Computed values

Q: What does DFT-LDA give for SnZrO4 (space group Cmmm, no. 65)?
A: The calculated band gap is 2.22 eV.

Q: What does PET-OMat-S (machine-learned potential) give for Ti5C2N3 (space group C2/m, no. 12) (ε_biax = +1.5% in the (001) plane)?
A: The volume is 10.1 Å³ per atom.

Q: What does DFT (PBE) give for Tm9Ni7Zn12In2 (space group Fm-3m)?
A: The formation energy is -0.30 eV per atom.

Task: estimate the PET-OMat-S (machine-learned potential) result for InNi4 (space group P-6m2, no. 187).
Answer: formation energy 0.28 eV per atom

Q: What does PBE+D3(BJ) give for ordered W0.25Mo0.75S2 (space group Imm2, no. 44) (ε_biax = -0.8% in the (010) plane)?
A: The longest distance from S to its first shell of neighbours is 2.400 Å and the strain normal to the (010) plane is 0.275 %.

Q: What does DFT (PBE) give for PdCoMn2 (space group P4/mmm, no. 123)?
A: The density is 8.470 g/cm³, the mean distance to the nearest neighbour is 2.560 Å, the lattice constant a is 2.969 Å, the lattice constant c is 6.121 Å and the mean distance from the Mn site to its 13 nearest neighbours is 2.728 Å.

Q: What does PET-OMat-S (machine-learned potential) give for PbVN2 (space group R-3m) (at 8 GPa)?
A: The volume is 12.3 Å³ per atom.

Task: estimate the DFT-LDA result for SiC3 (space group P-4m2, no. 115) (remark: without LO-TO splitting).
Answer: highest zone-center phonon 1062 cm⁻¹

Q: What does DFT (PBEsol) give for a two-dimensional structure of InSe?
A: The calculated smallest direct gap is 2.050 eV.

Task: estimate the DFT (PBEsol) result for NbTa5 (space group P2/m, no. 10).
Answer: density of states at the Fermi level 1.262 states/eV per atom, shear modulus (Hill average) 62.91 GPa and Young's modulus (Hill average) 171.1 GPa

Q: What does DFT-LDA give for TiV3Co4Si4 (space group Pm) (+0.8% uniaxial strain along [100])?
A: The density of states within about 0.4 eV of the Fermi level is 0.761 states/eV per atom.

Task: estimate the SevenNet-l3i5 (machine-learned potential) result for SnIn2SiO7 (space group Cm, no. 8).
Answer: shear modulus (Hill average) 43.41 GPa, Young's modulus (Hill average) 114.6 GPa, Poisson's ratio (Hill average) 0.320, longitudinal speed of sound in a polycrystal 5.553 km/s, transverse speed of sound in a polycrystal 2.855 km/s and elastic Debye temperature 396.4 K

Task: estimate the r2SCAN meta-GGA result for Co3Cr3Ge2 (space group P-6m2, no. 187).
Answer: density of states within about 0.2 eV of the Fermi level 0.994 states/eV per atom

Q: What does MACE-MPA-0 (machine-learned potential) give for Co7Cu (space group P4/mmm, no. 123)?
A: The elastic constant C44 is 134.1 GPa, the Poisson's ratio (Hill average) is 0.289, the longitudinal speed of sound in a polycrystal is 5.935 km/s, the transverse speed of sound in a polycrystal is 3.232 km/s and the elastic Debye temperature is 482.0 K.

Task: estimate the Stillinger-Weber (force field) result for ordered ZnSe0.5Te0.5 (space group R3m, no. 160) (ε_[0001] = -1%, uniaxial).
Answer: lowest optical phonon at the zone centre (negative if imaginary) 76.33 cm⁻¹

Task: estimate the DFT (PBEsol) result for CsCaI2Br (space group Pmmm).
Answer: volume 40.9 Å³ per atom

Task: estimate the DFT (PBE) result for SnSiGe2 (space group P-4m2) (+1.5% biaxial strain in the (100) plane, other dimensions held).
Answer: mean distance to the nearest neighbour 2.537 Å, shortest distance from Ge to its first shell of neighbours 2.490 Å and longest distance from Ge to its first shell of neighbours 2.671 Å

In experiments on Ni5La (P6/mmm), the band gap is 0 eV (a metal, no gap).
Q: What does MS2 give for CaCu5-type Ni5La?
A: The calculated band gap is 0.00 eV.

Task: estimate the DFT (PBEsol) result for PbPd5Ge (space group R3m, no. 160).
Answer: volume 17.3 Å³ per atom

Q: What does DFT (PBEsol) give for Sn3SeTe2 (space group P-3m1) (-0.75% biaxial strain in the (0001) plane) (remark: without LO-TO splitting)?
A: The highest zone-center phonon is 144 cm⁻¹.

Q: What does PET-MAD-S 1.6 (machine-learned potential) give for CdSnS2 (space group P4/mmm, no. 123)?
A: The lowest optical phonon at the zone centre (negative if imaginary) is -72.97 cm⁻¹.

Q: What does DFT (PBEsol) give for TiPt3Si4 (space group Pm) (+3% biaxial strain in the (001) plane, other dimensions held)?
A: The density of states within about 0.2 eV of the Fermi level is 0.577 states/eV per atom.

Task: estimate the r2SCAN meta-GGA result for cubic ThO2 (ε_biax = +1% in the (001) plane) (remark: doubtful).
Answer: electron effective mass 1.54 electron masses

Task: estimate the r2SCAN meta-GGA result for ordered Sc0.5Al0.5N (space group P4/mmm, no. 123) (ε_biax = -0.8% in the (110) plane).
Answer: hole mass (harmonic mean over directions) 0.324 m_e, energy relative to the unstrained cell 2.084 meV/atom and mean in-plane stress, positive in tension -3.955 GPa